[DFT (LDA)] InAl2BP4 (P3m1), (11-20) surface, 9.4 Å film: electron affinity = 4.25 eV
[DFT-PBEsol] Na3AsS4 (P-421c), (001) surface, 10.8 Å film (remark: doubtful: it includes the strain energy of another functional's geometry): surface energy = 0.32 J/m²
[DFT-PBEsol] CaGaN (P4/nmm, no. 129): volume = 15.6 Å³ per atom [experiment: volume = 16.05 Å³/atom (diffraction)]
[DFT-PBEsol] IrPtGeSi (P2₁/m, no. 11), (010)-oriented surface, thickness t = 3.6 Å: mean distance to the nearest neighbour = 2.356 Å, distance between the film's outermost nuclei = 3.007 Å, shortest distance between two atoms = 2.317 Å